Calculated properties

BaGe(BO3)2 (R-3)
functional: DFT (r2SCAN)
dω/dP of the highest-frequency Γ-point mode: 6.44 cm⁻¹ per GPa
mode Grüneisen parameter of the highest-frequency zone-center phonon: 0.58
∂ω/∂P (highest-energy Raman-active phonon): 6.55 cm⁻¹ per GPa
smallest zone-centre mode Grüneisen parameter γ_i (ω > 50 cm⁻¹): -0.57
bulk modulus under hydrostatic pressure: 111 GPa
highest zone-centre vibrational wavenumber excluding the longitudinal-optical (LO) shift: 1239 cm⁻¹

lithium azide (C2/m)
functional: DFT (r2SCAN)
dω/dP of the highest-frequency Γ-point mode: 8.41 cm⁻¹ per GPa
mode Grüneisen parameter of the highest-frequency zone-center phonon: 0.13
pressure coefficient of the highest-frequency Raman mode: 5.37 cm⁻¹ per GPa
smallest zone-centre mode Grüneisen parameter γ_i (ω > 50 cm⁻¹): -0.07
bulk modulus under hydrostatic pressure: 35 GPa
highest zone-centre vibrational wavenumber excluding the longitudinal-optical (LO) shift: 2215 cm⁻¹
measured: highest zone-centre phonon = 2092 cm⁻¹ (infrared-active asymmetric azide stretch)

LuNbN2 (P63/mmc)
functional: DFT (r2SCAN)
dω/dP of the highest-frequency Γ-point mode: 3.29 cm⁻¹ per GPa
mode Grüneisen parameter of the highest-frequency zone-center phonon: 1.27
pressure coefficient of the highest-frequency Raman mode: 3.29 cm⁻¹ per GPa
smallest zone-centre mode Grüneisen parameter γ_i (ω > 50 cm⁻¹): 1.15
bulk modulus under hydrostatic pressure: 261 GPa
highest zone-centre vibrational wavenumber excluding the longitudinal-optical (LO) shift: 673 cm⁻¹

BaPaO2N (P4/mbm)
functional: DFT (r2SCAN)
dω/dP of the highest-frequency Γ-point mode: 5.90 cm⁻¹ per GPa
mode Grüneisen parameter of the highest-frequency zone-center phonon: 1.17
∂ω/∂P (highest-energy Raman-active phonon): 7.15 cm⁻¹ per GPa
smallest zone-centre mode Grüneisen parameter γ_i (ω > 50 cm⁻¹): -0.39
bulk modulus under hydrostatic pressure: 137 GPa
highest zone-centre vibrational wavenumber excluding the longitudinal-optical (LO) shift: 689 cm⁻¹

BaSn(BO3)2 (P312)
functional: DFT (r2SCAN)
dω/dP of the highest-frequency Γ-point mode: 6.76 cm⁻¹ per GPa
mode Grüneisen parameter of the highest-frequency zone-center phonon: 0.60
∂ω/∂P (highest-energy Raman-active phonon): 6.76 cm⁻¹ per GPa
smallest zone-centre mode Grüneisen parameter γ_i (ω > 50 cm⁻¹): -1.21
bulk modulus under hydrostatic pressure: 109 GPa
highest zone-centre vibrational wavenumber excluding the longitudinal-optical (LO) shift: 1233 cm⁻¹

rutile magnesium fluoride (P42/mnm)
functional: DFT (PBEsol)
dω/dP of the highest-frequency Γ-point mode: 7.58 cm⁻¹ per GPa
mode Grüneisen parameter of the highest-frequency zone-center phonon: 1.48
pressure coefficient of the highest-frequency Raman mode: 7.58 cm⁻¹ per GPa
smallest zone-centre mode Grüneisen parameter γ_i (ω > 50 cm⁻¹): -5.58
bulk modulus under hydrostatic pressure: 97 GPa
highest zone-centre vibrational wavenumber excluding the longitudinal-optical (LO) shift: 500 cm⁻¹
measured: highest zone-centre phonon = 515 cm⁻¹ (polarized Raman scattering at room temperature)

Ca4BiAsI2 (R-3m)
functional: r²SCAN+rVV10
dω/dP of the highest-frequency Γ-point mode: 6.05 cm⁻¹ per GPa
mode Grüneisen parameter of the highest-frequency zone-center phonon: 0.84
pressure coefficient of the highest-frequency Raman mode: 6.05 cm⁻¹ per GPa
smallest zone-centre mode Grüneisen parameter γ_i (ω > 50 cm⁻¹): 0.84
bulk modulus under hydrostatic pressure: 31 GPa